Formula & Space group & Case & Theory & Remark & Electron affinity [eV] & experimental value \\
\hline
BaZnAsF(100) surface & P4/nmm, #129 & thickness t = 4.2 Å & PBE+D3(BJ) & - & 2.9 & - \\
MnBi2Se2Te2 & R-3m & sheet, 2 layers & HSE06 & - & 4.2 & - \\
LiBeAs(100) surface & P4/nmm, #129 & thickness t = 5.6 Å & LDA & - & 4.0 & - \\
ordered GaTe$_{0.5}$Se$_{0.5}$ & - & nanosheet & r2SCAN & doubtful & 3.7 & - \\
diphosphorus trisulfide & P$\bar{1}$, #2 & nanosheet, 2L & LDA & - & 3.9 & - \\
BiSb$_3$Se$_2$Te$_4$ & Pm, #6 & nanosheet, 2L & PBE+D3 & doubtful & 3.3 & - \\
α-GeSe & Pnma & sheet, 3 layers & LDA & - & 3.8 & GeSe (Pnma): electron affinity = 4.27 eV (ionisation energy less the band gap) \\
GeZrO$_4$(100) surface & Cmmm, #65 & thickness t = 13.2 Å & HSE06@PBE & - & 6.3 & - \\
KYC$_4$(010) surface & C2/m, #12 & thickness t = 7.7 Å & LDA & - & 3.4 & - \\
β-trisilicon tetranitride(0001) surface & - & thickness t = 7.3 Å & r2SCAN & - & 3.7 & Si3N4 (amorphous): electron affinity = 2.1 eV \\
tin(IV) oxide(0001) surface & P3$_2$21, #154 & thickness t = 10.4 Å & SCAN & - & 5.5 & SnO2 (P42/mnm): electron affinity = 4.8 eV \\
HfWO$_4$(100) surface & P2$_1$, #4 & thickness t = 9.8 Å & PBEsol & - & 4.3 & - \\
MnNiCl$_4$ & - & In$_\text{Mn}$ defect in a sheet, doped with 25% indium & PBE & - & 5.1 & - \\
ordered Ga$_{0.6}$Al$_{0.4}$As(11$\bar{2}$0) surface & R3m, #160 & thickness t = 8.1 Å & PBE+D3(BJ) & - & 3.9 & - \\
In$_2$Sb$_2$Se$_3$Te$_3$ & Cm, #8 & nanosheet, 1 layer thick & PBE+D3(BJ) & - & 4.9 & - \\
GeSiN$_2$O(010) surface & Cm, #8 & thickness t = 7.5 Å & PBE & - & 4.9 & - \\
HgGeBr3Cl3 & - & sheet & PBE+D3 & doubtful & 5.0 & - \\
MgO & P42/mnm & (100) surface, 8.3 Å film & AM05 & - & 2.1 & MgO (Fm-3m): electron affinity = 1 eV \\
Hf$_2$ZrS$_6$ & C2/m, #12 & nanosheet, 1 layer thick & LDA & - & 5.6 & - \\
stannic sulfide(110) surface & I$\bar{4}$2d, #122 & thickness t = 10.2 Å & PBE & - & 4.9 & SnS2 (P-3m1): electron affinity = 4.2 eV \\
2H-germanium carbide(10$\bar{1}$0) surface & - & hydrogen-terminated film, 11.3 Å thick & r2SCAN & - & 1.5 & - \\
HgP4 & P21/c & (010) surface, 15.6 Å film & r2SCAN+rVV10 & - & 4.4 & - \\
MgSiO3 & C2/m & (001) surface, 11.1 Å film & PBE & - & 3.5 & - \\
γ-indium(II) selenide & - & nanosheet, 1 layer thick & LDA & - & 4.8 & InSe (layered, R3m): electron affinity = 4.45 eV (few layers) \\
sinoite (disilicon dinitride oxide) & - & (010) surface, thickness t = 11.0 Å & PBEsol & - & 3.5 & - \\
gallium monoselenide & - & nanosheet, in-plane strain ε$_{xx}$ = ε$_{yy}$ = -1% & HSEsol & - & 3.3 & - \\
rock-salt calcium monoselenide(001) surface & Fm$\bar{3}$m, #225 & thickness t = 14.7 Å & LDA & - & 3.0 & CaSe (Fm-3m): electron affinity = 2.32 eV (temperature dependence of conductivity and thermionic emission) \\
CdZn3S2Se2 & P3m1 & (11-20) surface, 8.0 Å film & PBE & - & 4.0 & - \\
diantimony tritelluride & Pnma, #62 & nanosheet, 2L & PBE+D3(BJ) & - & 4.1 & - \\
orthorhombic tridymite (silicon(IV) oxide) & C222$_1$, #20 & (110) surface, thickness t = 8.7 Å & PBE & - & 3.1 & SiO2 (phase not stated): electron affinity = 0.9 eV \\
monoclinic aluminum orthoniobate(100) surface & - & thickness t = 11.6 Å & HSE06@PBE & - & 3.6 & - \\
InGa$_3$AlP$_5$(11$\bar{2}$0) surface & R3m, #160 & thickness t = 3.9 Å & PBEsol & - & 3.8 & - \\